DFT results

Formula & Symmetry & Case & Method & Atomic volume [Å3/atom] & measured \\
\hline
C10H20MgO12 & P-1 & at 1.5 GPa & r²SCAN+D3(BJ) & 8 & C10H20MgO12 (P-1) at ambient pressure: volume 8.84 Å³/atom (296 K, diffraction) \\
Cs2H2Te & C2/c & - & PBEsol & 34 & - \\
Cu3RhLa4 & Pmm2 & - & HSE06 & 25 & - \\
C49 ZrSi2 & - & +2.25% strain applied along the [100] axis & PBEsol & 16 & unstrained ZrSi2 (Cmcm): volume 16.79 Å³/atom (diffraction) \\
Ta4ReTe10 & Cm & - & rVV10 & 28 & - \\
Nb9V & P4/mmm & - & PBEsol & 17 & - \\
ScGa2AlN4 & Pmm2 & - & WC & 12 & - \\
Pb5Au2 & R-3m & - & r2SCAN & 29 & - \\
Zr5Rh4Co & P4/mmm & - & SevenNet-l3i5 (machine-learned potential) & 18 & - \\
Ga2O3 & C2/m & - & r2SCAN & 11 & - \\
Al2NP & Cm & - & r2SCAN & 15 & - \\
In3GaTe2Se2 & R3m & +2.4% biaxial strain in the (0001) plane & HSE06+D3 & 33 & - \\
Pt4W & I4/m & - & SevenNet-l3i5 (machine-learned potential) & 16 & - \\
NiPtCo4Fe4 & Amm2 & under an applied pressure of 5 GPa & PBEsol & 11 & - \\
Ga3In3AsP5 & Pm & - & r²SCAN+D3(BJ) & 24 & - \\
Zn5MgO6 & C222 & - & PET-OMAD-S (machine-learned potential) & 12 & - \\
double perovskite WCoBa2O6 & - & - & PBEsol & 13 & volume 13.33 Å³/atom (diffraction) \\
Bi8Te3 & R-3m & - & PBEsol & 34 & - \\
Ni8CoFe3 & C2/m & - & MEAM (force field) & 11 & - \\
CuNa2Br4 & Cmmm & - & PET-OMat-S (machine-learned potential) & 29 & - \\
post-perovskite MgGeO3 & Cmcm & -1% isotropic strain within the (001) plane & PBEsol & 9 & unstrained MgGeO3 (C2/c): volume 10.88 Å³/atom (293 K, diffraction) \\
InAgSe2 & R-3m & - & HISS & 23 & InAgSe2 (I-42d): volume 27.27 Å³/atom (diffraction) \\
CrMnNb4B4 & P4/m & - & OFR2 & 11 & - \\
W13Ta3 & Amm2 & -2% strain applied along the [010] axis & r2SCAN & 16 & - \\